Q: What does DFT (r2SCAN) give for cubic AlFeMnV (space group #216)?
A: The magnetic moment is 1.02 μB/atom.
When it is measured, the saturation moment per atom is 0.21 μB (quaternary Heusler with Fe/Mn disorder, 3 K, isothermal magnetization).